Calculated properties

When CuBaP [I4₁md] is calculated with DFT-PBEsol, the B_0 is 65 GPa.
We ran DFT-PBEsol on V2Nb2CN3 [Amm2] and found that its B_0 is 326 GPa.
When Al₃Rh [Pm3̄n] is calculated with PET-OMat-S (machine-learned potential), the B_0 is 137 GPa.
When K2NaP [F-43m] is calculated with DFT-PBEsol, the B_0 is 21 GPa.
When Mg₂Cd₂S₃Se [Amm2] is calculated with DFT-PBEsol, the B_0 is 56 GPa.
We ran DFT-PBEsol on SnLi₂Na₂O₄ [C2/m] and found that its B_0 is 70 GPa.
When Ag₂LaLi [R3̄m] is calculated with PET-OMAD-S (machine-learned potential), the B_0 is 49 GPa.
We ran DFT-r2SCAN on calcium chloride (CaCl₂) [Fm3̄m] and found that its B_0 is 43 GPa.
When CuCoW [Imm2] is calculated with DFT-PBEsol, the B_0 is 266 GPa.
When TaB (Cmcm) is measured, the bulk modulus is 302 GPa (compression measurement). When TaB [Cmcm] is calculated with DFT-r2SCAN, the B_0 is 300 GPa.
We ran DFT-PBEsol on SnAgAu₂ [I4̄m2] and found that its B_0 is 119 GPa.
When V₃Ta₃CN₂ [P3m1] is calculated with DFT-PBEsol, the B_0 is 261 GPa.
We ran DFT-PBEsol on Ga₂Co₂Ge [P3̄m1] and found that its B_0 is 164 GPa.
We ran PET-MAD-S 1.6 (machine-learned potential) on Al₃GaP₂Bi₂ [C2] and found that its B_0 is 59 GPa.
We ran PET-MAD-S 1.6 (machine-learned potential) on GaTlF₄ [P4/mmm] and found that its B_0 is 63 GPa.
We ran MACE-MPA-0 (machine-learned potential) on AuCuSr₂O₄ [P4/mmm] and found that its B_0 is 74 GPa.
We ran DFT-HSE06 on AuPt₂Y₂Ca [I4mm] and found that its B_0 is 80 GPa.
When Fe₆La₃SiGe₂ [C2/m] is calculated with DFT-PBEsol (remark: doubtful: it relaxed to a cell whose proportions differ from the given one's by over 8%), the B_0 is 107 GPa.
When Bi₃Sb₃WO₁₂ [R3] is calculated with MACE-MPA-0 (machine-learned potential), the B_0 is 31 GPa.
We ran PET-MAD-S 1.6 (machine-learned potential) on SnZn₂Se₄ [P4̄2m] and found that its B_0 is 42 GPa.
When strontium zinc oxide (SrZnO₂) [P4/mmm] is calculated with DFT-PBEsol, the B_0 is 109 GPa.
When TaSb2N3 [P4/mmm] is calculated with DFT-HSE06, the B_0 is 174 GPa.
When SnPdPtMg [F4̄3m] is calculated with DFT-HSE06, the B_0 is 136 GPa.
We ran DFT-r2SCAN on Gd₃MgO [Pm3̄m] (remark: not the ground state) and found that its B_0 is 66 GPa.
We ran DFT-PBEsol on GaLa₇O₁₂ [P1] and found that its B_0 is 104 GPa.
When AuAgBa₂O₄ [C2/m] is calculated with DFT-PBEsol, the B_0 is 80 GPa.
When Sr₃Ca₃As₄P₂ [P6̄2m] is calculated with DFT-PBEsol, the B_0 is 48 GPa.
We ran DFT-PBEsol on ScAl₃O₆ [R3̄] and found that its B_0 is 207 GPa.
When potassium metaphosphate (KPO₃) [R3m] is calculated with DFT-PBEsol, the B_0 is 13 GPa.
When AgPtZrMg [F4̄3m] is calculated with DFT-r2SCAN, the B_0 is 132 GPa.
When AgBaP [P6₃/mmc] is calculated with DFT-r2SCAN, the B_0 is 56 GPa.
When MgPtCuIn [F-43m] is calculated with DFT-HSE06, the B_0 is 115 GPa.